Calculated properties

At the PBEsol level, As3 Cd3 S2 Sc3 Se1 [Cm] shows a computed minimum direct band gap of 1.694 eV.

According to AM05, O4 Sb1 Y1 [I41/a] has a computed minimum direct band gap of 2.742 eV.

When NbNO (P21/c) is measured, the band gap is 2.1 eV (film). According to DSH, baddeleyite-type NbNO (+1% biaxial strain in the (010) plane) has a computed minimum direct band gap of 3.205 eV.

At the HSE06 level, Ag1 Cs1 Rb1 Sb1 [Ama2] (-1.5% biaxial strain in the (001) plane) shows a computed minimum direct band gap of 1.873 eV.

Experimentally, Mg2GeO4 (spinel, Fd-3m) has an optical gap of 5.1 eV (film, spectroscopic ellipsometry). At the r²SCAN-L level, spinel magnesium orthogermanate (+1.2% uniaxial strain along [001]) shows a computed minimum direct band gap of 3.529 eV.

At the r2SCAN level, Mg1 Se3 Te1 Zn3 [Pm] shows a computed minimum direct band gap of 1.716 eV.

At the HSE06 level, Cu2CdPbS2Se2 [Fmm2] (on the lattice of Cu2CdVS2Se2) (remark: doubtful) shows a computed minimum direct band gap of 0.344 eV.

According to HSE06, Al2 Se4 Sr1 [I422] (on the lattice of CaAl2Se4) has a computed minimum direct band gap of 4.210 eV.

According to HSE06, Al1 B1 Ga2 N4 [P-42m] has a computed minimum direct band gap of 4.288 eV.

At the M11 level, Sr3GeN3 [R-3] shows a computed minimum direct band gap of 4.711 eV.

According to HSE06, Ga1 Li1 S4 Zn2 [I-42m] (at 5 GPa) has a computed minimum direct band gap of 4.032 eV.

According to r²SCANh, Hg3 Mg2 Se5 [R3m] has a computed minimum direct band gap of 0.628 eV.

At the AM05 level, Cu2ZrSTe2 [C2/m] shows a computed minimum direct band gap of 0.367 eV.

Measurements on unstrained LiO (P63/mmc) find an optical gap of 3.0 eV (powder, 295 K, UV/Vis diffuse reflectance). At the PBEsol0 level, LiO [P-62m] (+3% uniaxial strain along [1-100], other dimensions held) shows a computed minimum direct band gap of 5.781 eV.

In the lab, unstrained As2Se3 (phase not stated) shows a smallest direct gap of 2.2 eV (single crystal, optical absorption and photoconduction). According to HISS, arsenic triselenide [C2/m] (+1.5% uniaxial strain along [100]) has a computed minimum direct band gap of 1.370 eV.

In the lab, unstrained MgSe (zincblende, F-43m) shows a band gap of 4.0 eV. At the RS-DDH level, wurtzite magnesium selenide (-1% biaxial strain in the (0001) plane) shows a computed minimum direct band gap of 4.304 eV.

According to HSE06, Ge3 Li3 Lu2 Pt3 Sc1 [Imm2] has a computed minimum direct band gap of 1.251 eV.

According to HSE06, potassium pentafluoroaluminate [P4/mmm] has a computed minimum direct band gap of 8.559 eV.

Measurements on unstrained GeBi2Te4 (R-3m) find a band gap of 0.2 eV (0 K). At the DD-PBE0+SOC level, GeBi2Te4 [R-3m] (-1.5% uniaxial strain along [0001], other dimensions held) (remark: doubtful: the gap is so narrow that the bands may be crossed or inverted) shows a computed minimum direct band gap of 0.114 eV.

At the HSE06 level, Ca1 O6 Pt1 W1 [P312] shows a computed minimum direct band gap of 3.641 eV.

At the B3PW91 level, In3Ga2AlAs6 [Pmm2] shows a computed minimum direct band gap of 1.250 eV.

At the PBEsol+D3(BJ)-ATM+SOC level, Cl6 Fr2 In1 Tl1 [Fm-3m] shows a computed minimum direct band gap of 2.727 eV.

At the DD-r²SCANH level, As4 Ga4 In1 P1 [R3m] (at 1 GPa) shows a computed minimum direct band gap of 1.024 eV.

According to HSE06, Ba1 Hf1 Li2 O4 [I-42m] has a computed minimum direct band gap of 5.728 eV.